First-principles data

Ba4FeCuO6 (C2/m) / r2SCAN+rVV10 / mean atomic volume 17 Å^3/atom
tetragonal Al2GeS (I-42d, #122), ε_biax = -1% in the (110) plane / SG4 / mean atomic volume 21 Å^3/atom
tetragonal Ag8Ge (I4/mmm, #139) / hybrid DFT (HSE06) / mean atomic volume 18 Å^3/atom
hexagonal CaAgP (P6_3/mmc, #194) / DFT (r2SCAN) / mean atomic volume 21 Å^3/atom; vs experimental value: CaAgP (P-62m): volume = 19.93 Å³/atom (diffraction)
In2Ga2S3Se (P3m1), at 3 GPa / r2SCAN+D3(BJ) / mean atomic volume 23 Å^3/atom
ScPdAs (F-43m) / DFT (PBEsol) / mean atomic volume 18 Å^3/atom
Y2PTe (C2/m) / optB88-vdW / mean atomic volume 26 Å^3/atom
cubic RuRhGa2 (Fm-3m, #225) / DFT (LDA) / mean atomic volume 13 Å^3/atom
rhombohedral SnGe3O4 (R3, #146) / PET-OMat-S (machine-learned potential) / mean atomic volume 16 Å^3/atom
ZrNbCN (P21/m) / HISS / mean atomic volume 11 Å^3/atom
orthorhombic BaSrAg4Ge2Si2 (Amm2, #38) / DFT (r2SCAN) / mean atomic volume 22 Å^3/atom
orthorhombic In2Ga3P2As3 (Imm2, #44) / DFT (LDA) / mean atomic volume 23 Å^3/atom
tetragonal InAlSn2 (P4/mmm, #123) / DFT (r2SCAN) / mean atomic volume 25 Å^3/atom
Hg4SiGe3Te4 (P3m1), -0.75% biaxial strain in the (0001) plane / DFT (PBEsol) / mean atomic volume 25 Å^3/atom
cubic Zn2Si (Fm-3m, #225) / PET-MAD-S 1.6 (machine-learned potential) / mean atomic volume 17 Å^3/atom
Fe5S4 (I4/m) / SOGGA / mean atomic volume 12 Å^3/atom
trigonal PtPd2 (P-3m1, #164), ε_biax = +2% in the (0001) plane / hybrid DFT (HSE06) / mean atomic volume 15 Å^3/atom
trigonal Hf2TaSe3Te3 (P3m1, #156), ε_biax = -3% in the (0001) plane / r2SCAN+D3(BJ) / mean atomic volume 25 Å^3/atom
tetragonal RuGa2 (I4/mmm, #139) / DFT (PBEsol) / mean atomic volume 14 Å^3/atom
trigonal CdZn4Te5 (P3m1, #156), ε_biax = -1% in the (0001) plane / r2SCAN+rVV10 / mean atomic volume 29 Å^3/atom
hexagonal Zr6NiGa2 (P-62m, #189), at 6 GPa / optB88-vdW / mean atomic volume 19 Å^3/atom
Nb4TiCN4 (P-6m2) / rSCAN / mean atomic volume 11 Å^3/atom
trigonal In4Al2P3As3 (P3m1, #156), at 4 GPa / DFT (r2SCAN) / mean atomic volume 24 Å^3/atom
hexagonal NbIrIn (P-62m, #189) / PET-OMat-S (machine-learned potential) / mean atomic volume 18 Å^3/atom